Compound	Symmetry	experiment	Method	Volume [Å³ per atom]
Mn2Al3Si3O11(OH)3	No. 11	volume 9.33 Å³/atom (diffraction)	B3LYP	9.3